First-principles data

Compound	Space group	System	Functional	Result	measured
monoclinic In5Se6	C2/m, No. 12	-	r²SCAN+rVV10	energy of formation -0.63 eV per atom	-
Sc3HgN	Pm-3m	-	DFT-r2SCAN	shear modulus 95 GPa; Young's modulus 226 GPa	-
Sr2Bi2Se5	P-3m1	-	r²SCAN+rVV10	net moment 0.00 μB per atom	-
monoclinic BaSn3S4(110) surface	Pm, No. 6	-	r²SCAN+rVV10	surface energy 0.47 J/m²	-
orthorhombic MnFeGa2	Pmmm, No. 47	-	DFT-r2SCAN	net moment 0.00 μB per atom	-
orthorhombic HfAsTe(010) surface	Immm, No. 71	-	r²SCAN+rVV10	work function 4.92 eV	-
monoclinic CuBeGaSe3(010) surface	Cm, No. 8	-	r²SCAN+rVV10	ionization potential 5.38 eV	-
Ba2YNbO6	Fm-3m	-	AFQMC on the volume (with the RPA's size correction)	bulk modulus by AFQMC 148.9 GPa; volume by AFQMC 15.05 Å³ per atom; correction by AFQMC to the volume -0.6 %	volume = 14.99 Å³/atom (diffraction)
triclinic Sr3Al3N5	P-1, No. 2	-	DFT-r2SCAN	density 4.26 g/cm³; energy above competing phases -3 meV/atom; cohesive energy 4.94 eV/atom	-
Mg2Si	Fm-3m	(331) surface	DFT-r2SCAN	surface energy 0.85 J/m²	-
tetragonal MgGeAs2 (magnesium germanium diarsenide)	I-42d, No. 122	-	DFT-r2SCAN	shear modulus 29 GPa; Young's modulus 76 GPa	-
rhombohedral ScVO3	R-3, No. 148	-	DFT-HSE06	calculated least direct gap 2.97 eV; density 4.40 g/cm³; energy above competing phases 48 meV/atom	-
cubic Rb2TcCl6 (rubidium hexachlorotechnetate)	Fm-3m, No. 225	-	DFT-HSE06	calculated band gap 3.13 eV	-
monoclinic Na2H2P2O7·6H2O	C2/c, No. 15	-	HSE06+D3	volume 9.1 Å³ per atom	-
Th5PSe4	I4/m	-	derived from the RPA on the volume (on r²SCAN's orbitals)	mass of Th per volume by the RPA 7.53 g/cm³	-
orthorhombic Y5AsSe4	Immm, No. 71	-	DFT-r2SCAN	calculated band gap 0.00 eV	-